First-principles data

orthorhombic CrVO4 in Cmcm; r2SCAN+U; volume 12 Å³ per atom [observed: volume = 11.38 Å³/atom (diffraction)]
BaMg2O3 in Immm, #71; r2SCAN; volume 13 Å³ per atom
VO2(B) in C2/m, #12; r2SCANh; volume 11 Å³ per atom [observed: volume = 11.42 Å³/atom (diffraction)]
KCa3Pd8 in R3m, #160; r2SCAN; volume 19 Å³ per atom
GaSbO3 in P21/c, #14; HSE06; volume 13 Å³ per atom
GdMnSi in P4/nmm, #129; r2SCAN; volume 20 Å³ per atom
SrZnAs2O7 in P21/c, #14; r2SCAN; volume 14 Å³ per atom
ZrGe in Pnma, #62; r2SCAN+rVV10; volume 19 Å³ per atom
Sb2AsTe in R-3m; r2SCAN+rVV10; volume 27 Å³ per atom
TbNiSb2 in P4/nmm, #129; r2SCAN; volume 22 Å³ per atom
LaF3 in P63/mmc, #194; r2SCAN; volume 14 Å³ per atom [observed: volume = 13.70 Å³/atom (diffraction)]
Ba3Sc(CO3)F7 in Cmcm, #63; r2SCAN; volume 15 Å³ per atom [observed: volume = 15.43 Å³/atom (diffraction)]